Computed values

Experimentally, LaNO2Zr (Pnma) has a band gap of 2.8 eV. Calculations on orthorhombic LaNO2Zr [Pmma] with HSE06@PBE yield a calculated lowest direct bandgap of 2.547 eV. Experiment gives C10H4Br2N4S4 (P21/c) a = 11.234, b = 6.05, c = 11.38 Å (single crystal, 296 K, single-crystal X-ray diffraction, on the paper's own axes). With r2SCAN+D3(BJ), we obtain for monoclinic C10H4Br2N4S4 [P2_1/c] a lattice parameter a of 11.35 Å, a b of 6.042 Å, a cell length c of 11.04 Å, a ρ_calc of 2.162 g/cm3, an average nearest-neighbor distance of 1.349 Å and a β angle of the conventional unit cell of 108.1 °. With r²SCAN, we obtain for tetragonal Cs2F5Mo [P4/mmm] a calculated VBM–CBM gap of 2.48 eV. With SevenNet-0 (machine-learned potential), we obtain for tetragonal CuIn3Zr4 [P4/mmm] (remark: without LO-TO splitting) a highest-frequency Γ mode without LO–TO splitting of 166 cm⁻¹. As measured, unstrained CaF2 (Fm-3m) has a volume of 13.50 Å³/atom (100 K, diffraction). With MACE-MPA-0 (machine-learned potential), we obtain for cubic CaF2 [Fm-3m] (-0.5% uniaxial strain along [111]) a mean atomic volume of 14.1 A^3/atom. With r2SCAN+D3(BJ), we obtain for 1T-Se2Ti (+0.75% uniaxial strain along [11-20]) a ⟨ε⊥⟩ of -0.181 %. With r²SCAN, we obtain for Rb2Ni2ZnO4 [C2/c] a net magnetic moment μ of 0.00 μB/atom. Calculations on TiPt7 [I4/mmm] (-0.5% biaxial strain in the (001) plane) with BEEF-vdW yield a density of states N(E) averaged over approximately EF ± 0.2 eV of 0.971 states/eV per atom, an elastic strain energy of 0.669 meV per atom and a direction-averaged in-plane stress σip (positive for tension) of -1.294 GPa. Calculations on CaNbVO6 [Cm] with r²SCAN yield a lattice parameter a of 9.641 Å, a b of 3.711 Å, a cell length c of 7.184 Å, a ρ_calc of 3.973 g/cm3, an average nearest-neighbor distance of 1.854 Å and a β angle of the conventional unit cell of 114.4 °. Calculations on orthorhombic NTa3Zn [Cmcm] with HSE yield a density of states N(E) averaged over approximately EF ± 0.2 eV of 0.279 states/eV per atom. Calculations on monoclinic Hf2Pt3SSe9 [Cm] with r2SCAN+rVV10 (remark: doubtful: it includes the strain energy of another functional's geometry) yield a formation energy per atom of -0.86 eV/atom. With GGA-PBEsol, we obtain for rhombohedral F6MoNi [R-3] a lowest Γ-point phonon frequency excluding acoustic modes (imaginary reported as negative) of 119.1 cm⁻¹. With HSE06+D3(BJ), we obtain for monoclinic C7H5BrTe2 [P2_1] a calculated lowest direct bandgap of 0.832 eV. With SevenNet-l3i5 (machine-learned potential), we obtain for Zr2PdSi2 [P4/mbm] a formation energy per atom of -0.94 eV/atom. With r2SCAN-L, we obtain for FeAu5 [C2/m] a net magnetic moment μ of 0.52 μB/atom. With r²SCAN, we obtain for monoclinic Cu3In3Ni4 [P2/m] a mean atomic volume of 15.0 A^3/atom. Calculations on trigonal O6RuSrTe [P312] (-2.25% biaxial strain in the (0001) plane) with HISS yield a calculated VBM–CBM gap of 2.94 eV. Calculations on rhombohedral BiCsInNa [R3m] with GGA-PBEsol yield a calculated lowest direct bandgap of 0.678 eV. Calculations on tetragonal BaFeLaMg2 [P4/mmm] (-2% biaxial strain in the (001) plane) with r²SCAN yield a calculated VBM–CBM gap of 0.00 eV. Calculations on tetragonal O5Pd2Y2 [P4_2/m] (on the lattice of Y2Co2O5) with GGA-PBEsol yield an elastic stiffness c33 of 426.5 GPa, an elastic stiffness c44 of 61.62 GPa, a Voigt-Reuss-Hill Poisson ratio ν_VRH of 0.354, a polycrystalline P-wave velocity of 6.615 km/s, a transverse sound velocity vt of the polycrystalline aggregate of 3.145 km/s and a θD from elastic constants of 470.7 K. Calculations on triclinic MgO7S2 [P-1] with r²SCAN (remark: doubtful: it includes the strain energy of another functional's geometry) yield a formation energy per atom of -1.85 eV/atom. In the lab, Ar (fcc, Fm-3m) at ambient pressure shows a band gap of 14.2 eV. Calculations on fcc Ar [Fm-3m] (at 1.5 GPa) with vdW-DF3-opt1 yield a calculated lowest direct bandgap of 8.823 eV. Calculations on tetragonal Co3Ni2Si5 [P4/mmm] with mBEEF yield a calculated VBM–CBM gap of 0.00 eV. Calculations on tetragonal C2CoLu [P4/nmm] with r2SCAN+rVV10 yield a density of states N(E) averaged over approximately EF ± 0.2 eV of 0.172 states/eV per atom.